DFT results

skutterudite CoAs3 was studied in rVV10 (remark: without LO-TO splitting), where its highest Γ-point phonon frequency equals 293 cm^-1.
Within DFT (PBE), 1T-ZrSe2 (P-3m1) (remark: without LO-TO splitting) is found to have a highest Γ-point phonon frequency of 241 cm^-1.
Ti2AlC MAX phase (P63/mmc) was studied in BEEF-vdW (remark: without LO-TO splitting), where its highest Γ-point phonon frequency equals 639 cm^-1.
Measurements on PbF2 (Fm-3m) find a highest zone-centre phonon of 257 cm⁻¹ (300 K, Raman scattering). PbF2 (Fm-3m, no. 225) was studied in revTPSS (remark: without LO-TO splitting), where its highest Γ-point phonon frequency equals 244 cm^-1.
Experiment gives BaZrO3 (Pm-3m) a highest zone-centre phonon of 516 cm⁻¹ (cubic perovskite, single crystal, infrared reflectivity with Kramers-Kronig analysis). Within revPBE, cubic BaZrO3 (Pm-3m) (remark: without LO-TO splitting) is found to have a highest Γ-point phonon frequency of 453 cm^-1.
Experiment gives MnF2 (P42/mnm) a highest zone-centre phonon of 476 cm⁻¹ (rutile, single crystal, 298 K, B2g, highest Raman-active mode; infrared modes not listed, Raman scattering). Within r2SCAN+U, harmonic, rutile MnF2 (P4_2/mnm, no. 136) (remark: without LO-TO splitting) is found to have a highest Γ-point phonon frequency of 475 cm^-1.
Measurements on ZnGa2O4 (Fd-3m) find a highest zone-centre phonon of 706 cm⁻¹ (powder, Raman). Within r2SCAN0, cubic spinel ZnGa2O4 (remark: without LO-TO splitting) is found to have a highest Γ-point phonon frequency of 746 cm^-1.
Experimentally, ZnO (P63mc) has a highest zone-centre phonon of 551.7 cm⁻¹ (single crystal, 10 K, inelastic neutron scattering). Within PBEsol, harmonic, on the crystal relaxed again in that, B4 ZnO (remark: without LO-TO splitting) is found to have a highest Γ-point phonon frequency of 531 cm^-1.
Within r2SCAN+rVV10, harmonic, tetragonal BiOI (P4/nmm, no. 129) (remark: without LO-TO splitting) is found to have a highest Γ-point phonon frequency of 448 cm^-1.
As measured, EuTe (Fm-3m) has a highest zone-centre phonon of 109.5 cm⁻¹ (film, 5 K, far-infrared transmission). Within PET-OMat, harmonic, on a structure that the potential relaxed and DFT didn't, rock-salt EuTe (Fm-3m, no. 225) (remark: without LO-TO splitting) is found to have a highest Γ-point phonon frequency of 106 cm^-1.
As measured, Nb3Br8 (R-3m) has a highest zone-centre phonon of 310 cm⁻¹ (300 K, polarized Raman scattering). beta-Nb3Br8 was studied in LAK (remark: without LO-TO splitting), where its highest Γ-point phonon frequency equals 295 cm^-1.
Measurements on YbS (Fm-3m) find a zone-centre TO phonon of 203 cm⁻¹ (77 K, IR). rock-salt YbS (Fm-3m, no. 225) was studied in PET-OMat, harmonic, on a structure that the potential relaxed and DFT didn't (remark: without LO-TO splitting), where its highest Γ-point phonon frequency equals 270 cm^-1.
CuFeS2 (I-42d, no. 122) was studied in r2SCAN meta-GGA (remark: without LO-TO splitting), where its highest Γ-point phonon frequency equals 361 cm^-1.
In experiments on BaMoO4 (I41/a), the highest zone-centre phonon is 892 cm⁻¹ (spontaneous Raman). Within PBE0, scheelite-type BaMoO4 (I41/a) (remark: without LO-TO splitting) is found to have a highest Γ-point phonon frequency of 938 cm^-1.
Experimentally, Sn (diamond cubic (alpha-Sn), Fd-3m) has a highest zone-centre phonon of 198 cm⁻¹ (film, 300 K, Raman spectroscopy). Within LAK, alpha-Sn (remark: without LO-TO splitting) is found to have a highest Γ-point phonon frequency of 176 cm^-1.
K3GdF6 (P21/c) was studied in revPBE+D3 (remark: without LO-TO splitting), where its highest Γ-point phonon frequency equals 439 cm^-1.
CdSiP2 (I-42d, no. 122) was studied in PET-MAD, harmonic, on a structure that the potential relaxed and DFT didn't (remark: without LO-TO splitting), where its highest Γ-point phonon frequency equals 472 cm^-1.
When ZrS2 (P-3m1) is measured, the highest zone-centre phonon is 335 cm⁻¹ (Raman at room temperature). Within revPBE+D3, 1T-ZrS2 (remark: without LO-TO splitting) is found to have a highest Γ-point phonon frequency of 333 cm^-1.
Measurements on CuGaS2 (I-42d) find a highest zone-centre phonon of 372 cm⁻¹ (chalcopyrite, Raman spectroscopy). Within PBE0, chalcopyrite CuGaS2 (remark: without LO-TO splitting) is found to have a highest Γ-point phonon frequency of 367 cm^-1.
AgGaTe2 (I-42d, no. 122) was studied in B3LYP (remark: without LO-TO splitting), where its highest Γ-point phonon frequency equals 191 cm^-1.
Experimentally, CuSbS2 (orthorhombic chalcostibite, Pnma) has a highest zone-centre phonon of 332 cm⁻¹ (film, Raman spectroscopy). chalcostibite CuSbS2 (Pnma) was studied in optB88-vdW (remark: without LO-TO splitting), where its highest Γ-point phonon frequency equals 323 cm^-1.
Experimentally, KI (Fm-3m) has a highest zone-centre phonon of 101 cm⁻¹ (film, far-infrared transmission). B1 KI was studied in B3LYP (remark: without LO-TO splitting), where its highest Γ-point phonon frequency equals 83 cm^-1.
Experiment gives Ag2MoO4 (Fd-3m) a highest zone-centre phonon of 872 cm⁻¹ (powder, 295 K, micro-Raman). Ag2MoO4 (Fd-3m, no. 227) was studied in SCAN (remark: without LO-TO splitting), where its highest Γ-point phonon frequency equals 867 cm^-1.
Experiment gives MnWO4 (P2/c) a highest zone-centre phonon of 885 cm⁻¹ (Raman scattering). Within HSE06 hybrid DFT, hübnerite (MnWO4) (remark: without LO-TO splitting) is found to have a highest Γ-point phonon frequency of 903 cm^-1.